rev-vdW-DF2 run on TiS2 [P-3m1] (remark: without LO-TO splitting) finished: highest optical phonon frequency at Γ = 365 cm-1
DFT-PBEsol run on ZrHf3O8 [Pmm2] (remark: without LO-TO splitting) finished: highest optical phonon frequency at Γ = 688 cm-1
MACE-MPA-0 (machine-learned potential) run on Mo3ZnLa2O10 [I-4m2] (remark: without LO-TO splitting) finished: highest optical phonon frequency at Γ = 620 cm-1
PET-OMAD-S+D3(BJ) (machine-learned potential) run on Cd5MgTe6 [P3m1] (remark: without LO-TO splitting) finished: highest optical phonon frequency at Γ = 270 cm-1
SevenNet-l3i5 (machine-learned potential) run on ReNbB [Fmmm] (remark: without LO-TO splitting) finished: highest optical phonon frequency at Γ = 580 cm-1
DFT-PBE run on AlInN2 [P3m1], pressure: 1.5 GPa (remark: without LO-TO splitting) finished: highest optical phonon frequency at Γ = 701 cm-1
MACE-MPA-0 (machine-learned potential) run on Be2Ge [Fm-3m], +1.5% isotropic strain within the (110) plane (remark: without LO-TO splitting) finished: highest optical phonon frequency at Γ = 390 cm-1
Tersoff (force field) run on SiGe [P-3m1], +0.8% isotropic strain within the (11-20) plane (remark: without LO-TO splitting) finished: highest optical phonon frequency at Γ = 501 cm-1 [experiment: Si0.5Ge0.5 (diamond-type random alloy, Fd-3m): highest zone-centre phonon 490 cm⁻¹ (film, 300 K, Raman scattering)]
DFT-PBEsol run on NbTaN2 [P-6m2] (remark: without LO-TO splitting) finished: highest optical phonon frequency at Γ = 664 cm-1
DFT-r2SCAN run on YHg [Pm-3m] (remark: without LO-TO splitting) finished: highest optical phonon frequency at Γ = 99 cm-1
PET-OMat-S (machine-learned potential) run on Ni4GeSi3 [R3] (remark: without LO-TO splitting) finished: highest optical phonon frequency at Γ = 358 cm-1
PET-OMat-S (machine-learned potential) run on B2 AlSc [Pm-3m] (remark: without LO-TO splitting) finished: highest optical phonon frequency at Γ = 278 cm-1
PET-MAD-S 1.6 (machine-learned potential) run on RuSb4 [P2_1/c] (remark: without LO-TO splitting) finished: highest optical phonon frequency at Γ = 210 cm-1
DFT-PBE run on VW2N3 [P-6m2] (remark: without LO-TO splitting) finished: highest optical phonon frequency at Γ = 549 cm-1
SevenNet-0 (machine-learned potential) run on Pd2GeSi [P2_1/m] (remark: without LO-TO splitting) finished: highest optical phonon frequency at Γ = 297 cm-1
PET-OMat-S (machine-learned potential) run on Ga2La [P6/mmm] (remark: without LO-TO splitting) finished: highest optical phonon frequency at Γ = 233 cm-1
PET-OMAD-S (machine-learned potential) run on HfSi5C6 [P3m1] (remark: without LO-TO splitting) finished: highest optical phonon frequency at Γ = 886 cm-1
PET-OMat-S (machine-learned potential) run on Al2PAs [Cm] (remark: without LO-TO splitting) finished: highest optical phonon frequency at Γ = 417 cm-1
PET-OMat-S (machine-learned potential) run on Ni3PbS4 [Pmmm] (remark: without LO-TO splitting) finished: highest optical phonon frequency at Γ = 403 cm-1
DFT-r2SCAN run on Li2HOI [Pnma] (remark: without LO-TO splitting) finished: highest optical phonon frequency at Γ = 3692 cm-1
MACE-MPA-0 (machine-learned potential) run on Ge2Si [I-4m2], -1% isotropic strain within the (001) plane (remark: without LO-TO splitting) finished: highest optical phonon frequency at Γ = 343 cm-1
DFT-PBEsol run on cobalt blue (Al2CoO4), +3.6% biaxial strain parallel to (001), zero out-of-plane strain (remark: without LO-TO splitting) finished: highest optical phonon frequency at Γ = 686 cm-1 [experiment: unstrained Al2CoO4 (Fd-3m): highest zone-centre phonon 751 cm⁻¹ (powder, Raman)]
DFT-PBE run on Be2RuPt [P4/mmm] (remark: without LO-TO splitting) finished: highest optical phonon frequency at Γ = 481 cm-1
PET-MAD-S 1.6 (machine-learned potential) run on NbVCP [P-6m2] (remark: without LO-TO splitting) finished: highest optical phonon frequency at Γ = 588 cm-1
DFT-PBE run on tetragonal Pt2Si, under uniaxial strain of +1.5% in the [001] direction, other dimensions fixed (remark: without LO-TO splitting) finished: highest optical phonon frequency at Γ = 310 cm-1
GFN1-xTB (tight binding) run on PtSe2, sheet, -2% biaxial strain in its plane (remark: without LO-TO splitting) finished: highest optical phonon frequency at Γ = 223 cm-1
MACE-MPA-0 (machine-learned potential) run on Cu2AgNi [P4/mmm] (remark: without LO-TO splitting) finished: highest optical phonon frequency at Γ = 220 cm-1
DFT-PBEsol run on SrPb3 [Pm-3m] (remark: without LO-TO splitting) finished: highest optical phonon frequency at Γ = 125 cm-1
vdW-DF2 run on alpha-Ti (remark: without LO-TO splitting) finished: highest optical phonon frequency at Γ = 183 cm-1
MACE-MPA-0 (machine-learned potential) run on Ag3AsO4 [P-43n], using the Ag3PO4 cell parameters (remark: without LO-TO splitting) finished: highest optical phonon frequency at Γ = 721 cm-1
PET-OMat-S (machine-learned potential) run on VS2, nanosheet, using the TaS2 cell parameters (remark: without LO-TO splitting) finished: highest optical phonon frequency at Γ = 355 cm-1
MACE-MPA-0 (machine-learned potential) run on Ga5As4Sb [Cm] (remark: without LO-TO splitting) finished: highest optical phonon frequency at Γ = 243 cm-1